Simulation summary

1. Ag3AuIn2 (P-6m2), (0001) in-plane biaxial strain of +1.2%: DFT-PBEsol lattice constant a 4.783 Å, c 5.691 Å, density 11.05 g/cc, mean nearest-neighbor separation 2.780 Å, distance from silver to the closest atom in its first coordination shell 2.762 Å, maximum first-shell Ag–neighbour separation r_max 3.114 Å
2. tetragonal moly disilicide: DFT-r2SCAN DOS within ~0.2 eV of EF 0.072 states/eV per atom
3. Mo2Si4WZr (Pmm2): DFT-r2SCAN heat of formation -0.18 eV/atom
4. ORuS (Pmn21), (001)-plane biaxial strain: +1.6%, cell clamped out of plane: DFT-PBE calculated direct gap Eg,dir 1.363 eV
5. ReO3-type scandium(III) fluoride: DFT-PBEsol lattice constant a 4.026 Å, density 2.593 g/cc, mean nearest-neighbor separation 2.013 Å; vs experiment: a = 4.01 Å (cubic, A-site-vacant perovskite), density = 2.5 g/cm³
6. indium(II) selenide (I4/mcm): DFT-PBE V/N 29.3 Å³/atom
7. Mg6S5Se (P3m1): DFT-PBEsol low-frequency dielectric constant 6.8
8. ClMn2P (P3m1), alternating spin-up and spin-down (11-20) planes: PW91 DOS within ~0.2 eV of EF 0.727 states/eV per atom, maximum atom-resolved spin moment 3.472 μ_B
9. Mo2Nb2W (C2/m), +2.4% [010] uniaxial strain: DFT-PBEsol V/N 16.3 Å³/atom
10. InSbSe2Te, 2D slab, +1% in-plane biaxial strain: HSE06@PBE (remark: doubtful) VBM depth below vacuum 5.53 eV
11. MnSSeZn (Cm): DFT-PBE maximum atom-resolved spin moment 4.064 μ_B
12. HfNbO8Ti2 (Cm), (001) in-plane biaxial strain of +1.5%: DFT-PBE (remark: doubtful) DOS within ~0.4 eV of EF 0.354 states/eV per atom
13. NbS3TeW (P3m1): LDA (VWN) DOS within ~0.2 eV of EF 0.465 states/eV per atom
14. ordered W0.5Mo0.5STe, 2D slab, +4.8% in-plane biaxial strain: GLLB-SC calculated direct gap Eg,dir 1.078 eV
15. ordered GaP0.25As0.5Sb0.25 (Amm2): GFN1-xTB (tight binding) V/N 24.8 Å³/atom
16. ordered Sn0.5Ge0.5 (Pmma), +1.6% [100] uniaxial strain: DFT-PBE calculated electronic band gap 0.00 eV
17. cubic indium digermanate: DFT-PBE heat of formation -1.60 eV/atom
18. MnVO4 (Cmmm), +2% biaxial strain in the (001) plane: PET-OMat-S (machine-learned potential) energy relative to the unstrained structure 7.408 meV/atom, mean in-plane stress σ∥ (positive = tensile) 5.760 GPa
19. Ru2Ni2GeSi (P-6m2): PET-OMat-S (machine-learned potential) (remark: without LO-TO splitting) highest-frequency Γ mode without LO–TO splitting 351 cm⁻¹
20. ordered Hf0.5Zr0.5Si (P21/c), +1.5% [001] uniaxial strain: DFT-PBEsol DOS within ~0.4 eV of EF 0.291 states/eV per atom, energy relative to the unstrained structure 2.617 meV/atom, tension-positive uniaxial stress 3.277 GPa
21. IrCu5 (C2/m): DFT-PBE DOS within ~0.2 eV of EF 0.570 states/eV per atom
22. O6Pb2ScTa (Pmm2): SevenNet-0 (machine-learned potential) heat of formation -2.39 eV/atom
23. AlGa2N3 (Cm), +3% axial strain along [100] at fixed cross-section: DFT-PBE harmonic mean of the directional hole effective masses 0.487 m0, energy relative to the unstrained structure 10.28 meV/atom, tension-positive uniaxial stress 9.336 GPa
24. ordered InP0.5As0.5 (Pm): PET-OMAD-S (machine-learned potential) V/N 26.8 Å³/atom
25. AuBiTe2 (P3m1): DFT-PBE density 7.325 g/cc, mean nearest-neighbor separation 2.862 Å, lattice constant a 4.688 Å, c 7.873 Å, Au-site bond length averaged over the 4 nearest neighbours 2.784 Å
26. CoDyEuGe2 (C2/m): PBE+U lattice constant a 10.83 Å, lattice constant b 4.234 Å, c 10.79 Å, conventional unit-cell parameter β 119.3 degrees
27. LaO8ScTa2 (Cm): DFT-HSE06 calculated electronic band gap 4.91 eV
28. LaLuO3 (P3m1): DFT-PBEsol softest optical mode frequency at q = 0 (negative if unstable) 100.0 cm⁻¹, mean high-frequency relative permittivity 4.605, orientationally averaged refractive index in the long-wavelength limit 2.146, refractive index difference ne − no -0.033
29. ordered Hf0.25Ti0.25Zr0.5O2 (I-42m), (100) in-plane biaxial strain of +3%: DFT-PBE (remark: doubtful) me* 3.03 m0
30. body-centered cubic titanium: DFT-PBEsol DOS within ~0.2 eV of EF 2.156 states/eV per atom, mean Fermi speed 3.088 10⁵ m/s, ΔE vs. HCP 102.5 meV/atom
31. rhombohedral KNbO3 (R3m): MACE-MPA-0 (machine-learned potential) V/N 13.7 Å³/atom; vs experiment: KNbO3 (P4mm): volume = 12.98 Å³/atom (diffraction)
32. nickel tungsten oxide (P2/c), (100) in-plane biaxial strain of -3%: DFT-PBE maximum atom-resolved spin moment 1.539 μ_B; vs experiment: NiWO4 (P2/c): ordered moment = 2.25 μB (for Ni, by neutron diffraction, on a single crystal)